{"formula": "PdLiIn2", "sg": "Fm-3m", "xc": "OFR2", "formation energy [eV/atom]": -0.49}
{"formula": "SnPb3STe2Se", "sg": "#6", "xc": "optB88-vdW", "remark": "doubtful: it includes the strain energy of another functional's geometry", "formation energy [eV/atom]": -0.48}
{"formula": "Cd3Hg2SeTe4", "sg": "#119", "xc": "SG4", "formation energy [eV/atom]": -0.25}
{"formula": "Ca2FeO3", "sg": "#71", "xc": "PBEsol", "remark": "not the ground state; doubtful: it relaxed to a cell whose proportions differ from the given one's by over 8%", "formation energy [eV/atom]": -2.23}
{"formula": "NaInO2", "sg": "#122", "xc": "MACE-MPA-0 (machine-learned potential)", "remark": "doubtful: it relaxed to a cell whose proportions differ from the given one's by over 8%", "formation energy [eV/atom]": -1.67}
{"formula": "InPS2Se2", "sg": "#1", "xc": "r2SCAN", "formation energy [eV/atom]": -0.44}
{"formula": "InMnP", "sg": "#129", "xc": "r2SCAN+rVV10", "remark": "doubtful: it includes the strain energy of another functional's geometry", "formation energy [eV/atom]": -0.02}
{"formula": "BeZn2Se2Te", "sg": "#156", "xc": "HSE06", "formation energy [eV/atom]": -0.76}
{"formula": "PdNb2S4Se2", "sg": "#12", "xc": "LDA", "remark": "doubtful: it includes the strain energy of another functional's geometry", "formation energy [eV/atom]": -0.91}
{"formula": "ZrNbSi2As2", "sg": "#99", "xc": "WC", "formation energy [eV/atom]": -0.75}
{"formula": "hexagonal C40 TiSi2", "xc": "PET-OMat-S (machine-learned potential)", "formation energy [eV/atom]": -0.53, "expt.": "TiSi2 (Fddd): formation enthalpy -171 kJ/mol (solute-solvent drop calorimetry)"}
{"formula": "SrAl2PtPb", "sg": "#107", "xc": "MACE-MPA-0 (machine-learned potential)", "formation energy [eV/atom]": -0.58}